Computed values

Cd5S2Te3 (space group Imm2) / PET-OMat-S+D3(BJ) (machine-learned potential) (remark: without LO-TO splitting) / highest-frequency Γ mode without LO–TO splitting 264 1/cm
MgPt5 (space group Cmmm), -0.75% strain applied along the [100] axis / EAM (force field) (remark: without LO-TO splitting) / highest-frequency Γ mode without LO–TO splitting 374 1/cm
AuIn3P2Se2 (space group P-4m2) / r²SCAN (remark: without LO-TO splitting) / highest-frequency Γ mode without LO–TO splitting 320 1/cm
SrGaSb (space group P3m1) / PBEsol (remark: without LO-TO splitting) / highest-frequency Γ mode without LO–TO splitting 174 1/cm
Al3Co2 (space group P-3m1) / EAM (force field) (remark: without LO-TO splitting) / highest-frequency Γ mode without LO–TO splitting 366 1/cm
SrCa3S4 (space group P4/mmm), +1.5% strain applied along the [110] axis / PET-OMat-S (machine-learned potential) (remark: without LO-TO splitting) / highest-frequency Γ mode without LO–TO splitting 282 1/cm
β-WB (space group Cmcm) / PBEsol (remark: without LO-TO splitting) / highest-frequency Γ mode without LO–TO splitting 677 1/cm
delafossite PdCoO2, +0.75% strain applied along the [1-100] axis / HSE06 (remark: without LO-TO splitting) / highest-frequency Γ mode without LO–TO splitting 752 1/cm [experiment: unstrained PdCoO2 (delafossite, R-3m): highest zone-centre phonon = 730 cm⁻¹ (single crystal)]
3R-CuAlO2, +0.5% equibiaxial strain in (10-10) / PET-OMat-S (machine-learned potential) (remark: without LO-TO splitting) / highest-frequency Γ mode without LO–TO splitting 718 1/cm [experiment: unstrained CuAlO2 (rhombohedral delafossite, R-3m): highest zone-centre phonon = 767.2 cm⁻¹ (Raman spectroscopy)]
Mg8SeSTe6 (space group Pm), +2% strain applied along the [010] axis / PBEsol (remark: without LO-TO splitting) / highest-frequency Γ mode without LO–TO splitting 313 1/cm
SrCaPd2O6 (space group Amm2) / PBEsol (remark: without LO-TO splitting) / highest-frequency Γ mode without LO–TO splitting 625 1/cm
Ti2MoAu (space group P4/mmm) / HSE06 (remark: without LO-TO splitting) / highest-frequency Γ mode without LO–TO splitting 327 1/cm